Task: estimate the DFT-PBE result for the point defect Ga_Li in hcp Li [P6_3/mmc] (1 in 36).
Answer: energy of substitution -0.8 eV

Task: estimate the DFT-PBEsol result for a neutral Al vacancy (site 2 of 2) in D022 TiAl3 [I4/mmm] (36-atom cell).
Answer: density of states within about 0.4 eV of the Fermi energy 0.540 states/eV per atom

Task: estimate the DFT-PBEsol result for In2Ga2As3Sb [Cm].
Answer: bulk elastic modulus 58 GPa

Q: What does DFT-PBE give for epsilon-Ag3Sn [Pmmn]?
A: The E_f is 0.0 eV per atom.
When it is measured, the formation enthalpy is -18.76 kJ/mol (298.15 K, solid-state EMF at 327-427 K).

Task: estimate the DFT-PBEsol result for CdMgZn2O4 [Amm2].
Answer: effective mass of electrons 0.17 m0

Q: What does DFT-PBE give for Al6AsPN4 [Cm]?
A: The mean P–neighbor distance (4 nearest neighbors) is 2.370 Å and the mean As–neighbor distance (4 nearest neighbors) is 2.444 Å.

Task: estimate the PBE+D3 result for γ-InSe [R3m].
Answer: E_f -0.6 eV per atom
Measurements on it find a formation enthalpy of -118 kJ/mol (rhombohedral, 298 K).

Q: What does DFT-PBE give for the (11-20) facet of ScIn2GaO6 [P-6m2] (6.9 Å film)?
A: The avg. NN distance r_NN is 1.999 Å, the vertical distance between the film's topmost and bottommost nuclei is 5.332 Å and the min. internuclear distance is 1.854 Å.